First-principles data

[DFT-PBEsol] SiGe (P3m1), +2% biaxial strain in the (10-10) plane, other dimensions held (remark: without LO-TO splitting): highest optical phonon frequency at Γ = 460 cm-1; vs measured: Si0.5Ge0.5 (diamond-type random alloy, Fd-3m): highest zone-centre phonon 490 cm⁻¹ (film, 300 K, Raman scattering)